Task: estimate the r2SCAN+rVV10 result for Sb2Te (Cmce, No. 64) (under an applied pressure of 6 GPa).
Answer: DOS near E_F (about ±0.4 eV) 0.394 states/eV per atom

Task: estimate the optB88-vdW result for VGe2Sb (P3m1) (at 6 GPa).
Answer: DOS near E_F (about ±0.4 eV) 0.672 states/eV per atom

Q: What does optB88-vdW give for BaO6SrZr2 (P4/mmm, No. 123) (strained +5.4% in shear between [100] and [001])?
A: The theoretical minimum direct band gap is 3.097 eV.

Experimentally, NiSi (Pnma) has a volume of 12.10 Å³/atom (diffraction).
Q: What does PET-OMAD-S (machine-learned potential) give for NiSi (Pmmn)?
A: The volume per atom is 11 Å³ per atom.

Task: estimate the MACE-MPA-0 (machine-learned potential) result for CsBa2AsCl2 (P-6m2).
Answer: G_VRH 11.14 GPa, E_VRH 28.07 GPa, elastic tensor component C11 38.50 GPa, elastic tensor component C12 16.30 GPa, elastic tensor component C13 9.58 GPa and elastic tensor component C33 29.91 GPa

Task: estimate the r²SCAN result for HfTiSi2O8 (Immm).
Answer: hole eff. mass (directional harmonic avg.) 1.744 m0

Q: What does GGA-PBE give for cubic potassium hexabromotellurate?
A: The theoretical minimum direct band gap is 2.078 eV.

Experiment gives unstrained Co3S2Sn2 (shandite, R-3m) a saturation moment per atom of 0.13 μB.
Q: What does GGA-PBEsol give for shandite-type Co3S2Sn2 (biaxial ε_∥ = -1%, (0001) plane)?
A: The magnetic moment per atom is 0.1 μ_B/atom.